First-principles data

Mn2BeF6 (C2/c, No. 15) by r²SCAN+U -> modulus of rigidity (G) 29 GPa, E-modulus 78 GPa
(101)-oriented ordered Sn0.5Ge0.5 surface (P2_1/m, No. 11) by DFT (r2SCAN) -> WF 4.44 eV
CoFe4B3 (Cmcm, No. 63) by DFT (r2SCAN) -> enthalpy of formation -0.22 eV atom⁻¹
MoW2O7 (P2_1/c, No. 14) by r²SCAN+U+rVV10 -> enthalpy of formation -2.12 eV atom⁻¹
Sn2InCuSiN4 (Cc, No. 9) by r²SCAN+rVV10 -> enthalpy of formation -0.24 eV atom⁻¹
MgSiP2 (Pna2_1, No. 33) by DFT (r2SCAN) -> enthalpy of formation -0.52 eV atom⁻¹
Nb4O5 (P42/nmc) by DFT (r2SCAN) -> volume 11.9 Å3/atom; vs measured: volume 11.83 Å³/atom (diffraction)
Zn4CdPd2Rh2Ni (P4/mmm, No. 123) by hybrid DFT (HSE06) -> calculated bandgap energy 0.00 eV
YRuB2O6 (R-3, No. 148) by hybrid DFT (HSE06) -> calculated bandgap energy 2.51 eV
Nd2Pd3Sb4 (Pnma) by r²SCAN+rVV10 -> enthalpy of formation -0.90 eV atom⁻¹
BiPt2Sc5 (C2/c, No. 15) by DFT (r2SCAN) -> modulus of rigidity (G) 32 GPa, E-modulus 86 GPa
TiV6CrRu8 (Pm-3m) by DFT (r2SCAN) -> mass per unit volume 9.28 g/cc, energy above the lowest-energy combination of other phases 41 meV/atom, cohesive energy per atom 5.73 eV atom⁻¹, density of states at the Fermi level 0.81 per eV per atom
CrIn2Te4 (P-3m1, No. 164) by hybrid DFT (HSE06) -> calculated bandgap energy 0.00 eV
Al2SiO5 (Pnnm, No. 58) by hybrid DFT (HSE06) -> Young's modulus E from the HSE06 hybrid functional 241 GPa, shear modulus calculated with the HSE06 hybrid functional 97 GPa, HSE06 bulk modulus 157 GPa, ratio of Young's modulus to density 76.5 GPa cm³/g; vs measured: shear modulus 99.1 GPa (andalusite, single crystal, 298 K, isotropic average), bulk modulus 162 GPa (andalusite, single crystal, 298 K, adiabatic); Al2SiO5 (sillimanite, Pnma): Young's modulus 235.9 GPa
ordered In0.25Al0.75N (P2_1, No. 4) by DFT (r2SCAN) -> mass per unit volume 4.55 g/cc, energy above the lowest-energy combination of other phases 16 meV/atom
GaSiO2(BO3) (P-1) by DFT (r2SCAN) -> enthalpy of formation -2.54 eV atom⁻¹
2H-MnBaO3 (P6_3/mmc, No. 194) by r²SCAN+U -> net magnetic moment μ 0.00 μB per atom
CuTiSr (P4/nmm, No. 129) by DFT (r2SCAN) -> net magnetic moment μ 0.00 μB per atom
AgAsSe3 (Pca21) by r²SCAN+rVV10 -> net magnetic moment μ 0.00 μB per atom
Cu2GeSb2S6 (I-42m) by optB86b-vdW -> enthalpy of formation -0.28 eV atom⁻¹
SnAuF3 (P3, No. 143) by r²SCAN+rVV10 -> mass per unit volume 7.64 g/cc, energy above the lowest-energy combination of other phases 77 meV/atom, cohesive energy per atom 4.03 eV atom⁻¹, density of states at the Fermi level 0.06 per eV per atom
Ta2ZrO7 (Pnma, No. 62) by r²SCAN+rVV10 -> mass per unit volume 8.12 g/cc, energy above the lowest-energy combination of other phases 51 meV/atom, cohesive energy per atom 7.54 eV atom⁻¹
Th2GeTe (R-3m, No. 166) by r²SCAN+rVV10 -> mass per unit volume 9.22 g/cc, energy above the lowest-energy combination of other phases -44 meV/atom, cohesive energy per atom 5.99 eV atom⁻¹, density of states at the Fermi level 0.44 per eV per atom
Sr3BiO5 (C2/c) by DFT (r2SCAN) -> net magnetic moment μ 0.00 μB per atom
NiAs-type MnSe by DFT (r2SCAN) -> largest site-resolved magnetic moment 4.33 Bohr magnetons, μ_0M_s 0.00 T, ferromagnetic stabilization energy relative to the lowest competing magnetic order -179 meV per magnetic atom
CoIBr (I2_12_12_1, No. 24) by r²SCAN+U -> bulk modulus B 9 GPa
Au2RaS2 (I4_1/amd, No. 141) by DFT (r2SCAN) -> net magnetic moment μ 0.00 μB per atom
FeGe2 (I4/mcm), j: 0.41, double counting: fixed, bands: pbesol, kelvin: 600 by PBEsol+DMFT at 600 K with J = 0.41 eV and a fixed double counting, paramagnetic -> DMFT-calculated electronic gap of the paramagnet 0.0 eV, correlation-induced mass enhancement calculated with DMFT 1.80, Sommerfeld constant per formula unit calculated within DMFT 22.0 mJ/(mol K²), largest dynamically screened local magnetic moment along a single axis in the paramagnetic phase (DMFT) 0.60 Bohr magnetons, largest equal-time local moment along one axis in DMFT 1.66 Bohr magnetons; vs measured: FeGe2 (I4/mcm): band gap 0 eV (metallic, no gap)
Cu4Co3 (I4/mmm, No. 139) by DFT (r2SCAN) (remark: the magnetic order is undecided) -> largest site-resolved magnetic moment 1.93 Bohr magnetons, μ_0M_s 0.00 T, abs(P(EF)) 0.00 %, ferromagnetic stabilization energy relative to the lowest competing magnetic order -1.4 meV per magnetic atom
V2CoNiO7 (Cc, No. 9) by hybrid DFT (HSE06) -> mean AM spin splitting at the HSE06 level 0.037 eV
(101)-oriented LiB3O5 surface (P2_1, No. 4) by DFT (r2SCAN) -> ionization potential 6.83 eV
Cs2NaLuAl2V8Si14O46 (P1) by r²SCAN+U+rVV10 -> modulus of rigidity (G) 30 GPa, E-modulus 73 GPa